With MACE-MPA-0 (machine-learned potential), we obtain for tetragonal ZnAuBaGe<sub>2</sub> (I4mm) an atomic volume of 23 Å³/atom.
With PET-OMat-S (machine-learned potential), we obtain for Ga3In2Bi5 (I-4m2) (+2.4% biaxial strain in the (100) plane) (remark: without LO-TO splitting) an ω<sub>max</sub>(Γ) of 164 1/cm.
Calculations on D019 InNi<sub>3</sub> with DFT-PBEsol yield a density of states within about 0.2 eV of the Fermi energy of 1.108 states/eV per atom, a spin polarisation of the electronic states near the Fermi level of -39.37 % and a largest single-site spin moment (m<sub>max</sub>) of 0.180 Bohr magnetons.
With DFT (LDA), we obtain for CeAu2In (Fm-3m) (remark: doubtful: it includes the strain energy of another functional's geometry) a formation energy of -0.6 eV per atom.
Calculations on tetragonal K<sub>4</sub>H<sub>3</sub>F (I4/mmm) (at 3 GPa) with r²SCAN+D3(BJ) yield an atomic volume of 18 Å³/atom.
With DFT-HSE06, we obtain for trigonal ordered ZnS<sub>0.25</sub>Te<sub>0.75</sub> (P3m1) a theoretical E<sub>g</sub>^dir of 1.357 eV and a reciprocal of the direction-averaged inverse hole effective mass of 0.297 m_0.
With DFT-HSE06, we obtain for ZrTaIr6 (P4/mmm) a theoretical E<sub>gap</sub> of 0.0 eV.
With DFT-r2SCAN, we obtain for SrNbP2O8 (C2/m) a crystal density of 3.765 g cm⁻³, an average nearest-neighbor distance of 1.655 angstrom, a unit-cell edge length a of 8.222 angstrom, a unit-cell parameter b of 5.319 angstrom, a c lattice constant of 7.487 angstrom and a ∠(a, c) of the conventional cell of 93.64 deg.
With DFT-HSE06, we obtain for tetragonal HgNaCsO<sub>2</sub> (I4mm) an atomic volume of 25 Å³/atom.
With DFT-r2SCAN, we obtain for orthorhombic Zn<sub>3</sub>PdNi<sub>2</sub>Sc<sub>6</sub> (Cmmm) a density of states within about 0.4 eV of the Fermi energy of 0.641 states/eV per atom, a Voigt–Reuss–Hill shear modulus of 48.05 GPa, a polycrystalline Young's modulus (Hill) of 123.7 GPa, a maximum phonon frequency at Γ (simulation cell) of 258.3 1/cm, an enthalpy of mixing ΔH<sub>mix</sub> from the P4/mmm end members Sc<sub>2</sub>PdZn and Sc<sub>2</sub>NiZn of 7.488 meV/atom and a Poisson's ratio (Hill) of 0.287.
With r²SCAN+D3(BJ), we obtain for monoclinic Sn<sub>3</sub>S<sub>4</sub>Se<sub>2</sub> (C2/m) (-4.5% uniaxial strain along [010], other dimensions held) a lowest ω<sub>opt</sub>(Γ) (< 0 if imaginary) of 51.76 1/cm.
Calculations on Cu2CoIrS4 (Pm) with DFT-PBEsol yield an atomic volume of 17 Å³/atom.
Calculations on monoclinic ordered Sc<sub>0.25</sub>Ga<sub>0.25</sub>Al<sub>0.5</sub>N (Pm) with DD-RSH-CAM yield a theoretical E<sub>gap</sub> of 4.8 eV.
With DFT-HSE06, we obtain for ZnTl2Se4 (P-42m) a formation energy of -0.4 eV per atom.
Calculations on tetragonal Ag<sub>2</sub>SrSe<sub>2</sub> (I4/mmm) with DFT (LDA) yield an atomic volume of 22 Å³/atom.
With DFT-r2SCAN, we obtain for monoclinic ordered Sn<sub>0.5</sub>Si<sub>0.5</sub>SSe (C2) a mean bond length between the Sn site and its 4 nearest neighbours of 2.493 angstrom.
With DFT-r2SCAN, we obtain for Pb3SnSe4 (R-3m) (-3% biaxial strain in the (0001) plane, other dimensions held) a lowest ω<sub>opt</sub>(Γ) (< 0 if imaginary) of 42.35 1/cm.
With SOGGA, we obtain for orthorhombic Ra<sub>4</sub>TeSeF<sub>4</sub> (Cmmm) (remark: doubtful) a reciprocal of the direction-averaged inverse hole effective mass of 0.668 m_0.
Calculations on Fe6Ni3SiGe2 (Imm2) with DFT-HSE06 yield a magnetic moment per atom of 1.5 Bohr magnetons per atom.
With DFT-PBEsol, we obtain for tetragonal NiPtMo<sub>2</sub> (I4/mmm) an electrical resistivity at 300 K of 20 micro-ohm cm.
Calculations on tetragonal AuPtSr<sub>2</sub> (P4/mmm) with HISS yield a theoretical E<sub>gap</sub> of 0.0 eV.
Calculations on cubic AlOsMoLi (F-43m) with r²SCAN+SOC yield an atomic volume of 14 Å³/atom.
With DFT-PBEsol, we obtain for trigonal Rb<sub>2</sub>TeO<sub>3</sub> (P321) (-0.75% biaxial strain in the (0001) plane) a ΔE vs. the undeformed cell of 0.454 meV/atom and a ⟨σ<sub>∥</sub>⟩ (tension positive) of -0.433 GPa.
Calculations on monoclinic PdP<sub>2</sub> (C2/c) (-2.4% uniaxial strain along [001]) with PBEsol+DMFT yield a theoretical E<sub>gap</sub> of 0.9 eV. Experimentally, unstrained PdP2 (C2/c) has a band gap of 0.65 eV.
With DFT (LDA), we obtain for rhombohedral As<sub>4</sub>Se<sub>3</sub> (R-3m) (at 3 GPa) a lowest ω<sub>opt</sub>(Γ) (< 0 if imaginary) of 56.71 1/cm.
Calculations on cubic SrCl<sub>2</sub> with evGW0@r²SCAN yield a theoretical E<sub>gap</sub> of 8.0 eV. Experimentally, SrCl2 (Fm-3m) has a band gap of 7.5 eV (Cl K and L2).
Calculations on monoclinic BaH<sub>4</sub>O<sub>2</sub>BrCl (Cm) with DFT-PBEsol (remark: doubtful) yield a reciprocal of the direction-averaged inverse hole effective mass of 2.857 m_0.
With DFT-r2SCAN, we obtain for orthorhombic Ti<sub>2</sub>WSi<sub>6</sub> (C222) a theoretical E<sub>gap</sub> of 0.0 eV.
With DFT-r2SCAN, we obtain for tetragonal InPt<sub>2</sub>Mg (I4/mmm) (+1.5% biaxial strain in the (001) plane) an out-of-plane strain normal to (001) of -1.750 %.
Calculations on hexagonal Pt<sub>2</sub>Si<sub>3</sub> (P6<sub>3</sub>/mmc) with DFT-HSE06 yield a theoretical E<sub>gap</sub> of 0.0 eV.
With DFT-r2SCAN, we obtain for hexagonal Al<sub>3</sub>NP<sub>2</sub> (P6<sub>3</sub>mc) (at 7.5 GPa) a lowest ω<sub>opt</sub>(Γ) (< 0 if imaginary) of 56.92 1/cm.
With mTASK, we obtain for Na2BiH (I4mm) a reciprocal of the direction-averaged inverse hole effective mass of 0.648 m_0.